Calculated properties

Q: What does PET-MAD-S 1.6 (machine-learned potential) give for Nb4GaC2 (space group R-3m, No. 166) (uniaxial strain ε = +1% along [11-20])?
A: The energy difference ΔE with respect to the unstrained lattice is 0.977 meV/atom and the σ_uniaxial (tensile > 0) is 2.303 GPa.

Q: What does DFT (PBEsol) give for ordered HgGeSe0.5S0.5 (space group P21/m, No. 11)?
A: The ΔH_f is -0.12 eV/atom.

Q: What does BLYP give for Pb4CdTe5 (space group I4/mmm, No. 139)?
A: The atomic volume is 37.2 Å3/atom.

Q: What does r2SCAN+rVV10 give for Ti2VMoS8 (space group Pmm2, No. 25)?
A: The R(589 nm) is 35.76 %, the index of refraction at 589 nm is 3.623, the index of refraction at 193 nm is 1.383 and the optical constant k at λ = 193 nm is 2.057.

Task: estimate the PET-OMat-S (machine-learned potential) result for Pd2Ag2Sn3 (space group Amm2, No. 38).
Answer: Voigt–Reuss–Hill shear modulus 16.07 GPa, Young's modulus (Voigt–Reuss–Hill average) 44.60 GPa, VRH Poisson's ratio 0.388, longitudinal sound speed in the polycrystalline material 3.159 km s⁻¹, transverse acoustic velocity v_T in polycrystalline form 1.353 km s⁻¹ and θ_D from the mean sound velocity 164.5 K

Q: What does HSE06 hybrid DFT give for AlSiSb (space group P3m1, No. 156) (+3% (11-20) biaxial strain, out-of-plane dimension fixed)?
A: The calculated band gap E_g is 0.36 eV.

Task: estimate the PET-OMat-S (machine-learned potential) result for Mg2Be3SSe4 (space group R3m, No. 160).
Answer: Voigt–Reuss–Hill shear modulus 23.73 GPa, Young's modulus (Voigt–Reuss–Hill average) 62.74 GPa, elastic tensor component C11 98.31 GPa, elastic tensor component C12 35.75 GPa, elastic tensor component C13 30.97 GPa and elastic tensor component C33 141.9 GPa

Q: What does DFT (PBEsol) give for ScTiTaO6 (space group P-31c)?
A: The harmonic mean of the directional hole effective masses is 1.113 m0, the Voigt–Reuss–Hill shear modulus is 91.47 GPa, the Young's modulus (Voigt–Reuss–Hill average) is 235.3 GPa, the elastic tensor component C11 is 360.2 GPa and the elastic tensor component C12 is 162.8 GPa.

As measured, unstrained Sr3Ti2O7 (I4/mmm) has a volume of 12.92 Å³/atom (diffraction).
Task: estimate the PET-OMat-S+D3(BJ) (machine-learned potential) result for n = 2 Ruddlesden–Popper Sr3Ti2O7 (under biaxial strain of -1.5% in the (110) plane).
Answer: atomic volume 12.7 Å3/atom

Q: What does HSE06 hybrid DFT give for Mo2AuSe4 (space group Fd-3m) (on the lattice of Cr2AuSe4)?
A: The density of states within about 0.4 eV of the Fermi energy is 0.302 states/eV per atom, the degree of spin polarisation around E_F is 89.43 % and the highest spin magnetic moment among all atomic sites is 2.207 μ_B.

Q: What does DFT (PBEsol) give for KHgF3 (space group Pm-3m, No. 221)?
A: The ΔH_f is -1.92 eV/atom.

Q: What does BEEF-vdW give for rhombohedral perovskite LaCuO3?
A: The R(589 nm) is 44.00 %, the index of refraction at 589 nm is 1.318, the optical constant k at λ = 589 nm is 2.010, the index of refraction at 193 nm is 2.353 and the optical constant k at λ = 193 nm is 0.414.

Task: estimate the DFT (PBEsol) result for In2VF6 (space group C2/m, No. 12) (↑↓↑↓ spin stacking of (001) planes).
Answer: atomic volume 16.3 Å3/atom

Task: estimate the HSE06 hybrid DFT result for NaCN (sodium cyanide) (space group R3m, No. 160).
Answer: calculated smallest direct gap 7.246 eV

Experimentally, ZrS3 (P21/m) has a hole mass of 0.87 m_e (along b, nano-ARPES).
Task: estimate the GFN1-xTB (tight binding) result for ZrS3 (zirconium trisulphide) (space group P21/m, No. 11) (remark: doubtful: it relaxed to a cell whose proportions differ from the given one's by over 8%).
Answer: harmonic mean of the directional hole effective masses 1.386 m0

Task: estimate the DFT (PBEsol) result for BaCoSeSO8 (space group Cm, No. 8) (all spins aligned parallel).
Answer: cell length a 8.271 Å, cell length b 5.384 Å, lattice constant c 7.685 Å, crystallographic density D_x 4.241 g/cm³ and average nearest-neighbour interatomic distance 1.703 Å

Q: What does HSE06@PBE give for SbSeI (antimony selenide iodide) (space group Pnma, No. 62) (under biaxial strain of +2.25% in the (001) plane)?
A: The calculated smallest direct gap is 2.071 eV.

Q: What does DD-PBE0 give for Sr2TeBr2 (space group R-3m, No. 166)?
A: The calculated smallest direct gap is 4.707 eV.

Task: estimate the r2SCAN meta-GGA result for BaCuF6 (space group R-3m).
Answer: magnetization M 0.12 μB per atom

Task: estimate the HSE06 hybrid DFT result for Si2H7NS (space group Cc, No. 9) (remark: doubtful: it includes the strain energy of another functional's geometry).
Answer: ΔH_f -0.22 eV/atom

Q: What does HSE06 hybrid DFT give for PbTi2SnO6 (space group Fm-3m, No. 225) (under an applied pressure of 8 GPa)?
A: The atomic volume is 11.6 Å3/atom.

Q: What does r2SCAN+rVV10 give for LaCrCl2F4 (space group I4/mmm, No. 139) (ferromagnetic order)?
A: The highest spin magnetic moment among all atomic sites is 2.531 μ_B.

Q: What does r2SCAN meta-GGA give for Hg3Ni4Si (space group P4/mmm, No. 123) (under an applied pressure of 9 GPa)?
A: The cell length a is 2.839 Å, the lattice constant c is 13.37 Å, the average nearest-neighbour interatomic distance is 2.555 Å and the average distance from the Hg site to its 12 nearest neighbors is 2.752 Å.

Task: estimate the DFT-LDA result for CaF2-type nickel disilicide (remark: without LO-TO splitting).
Answer: maximum zone-center phonon frequency (no LO-TO splitting) 335 cm^-1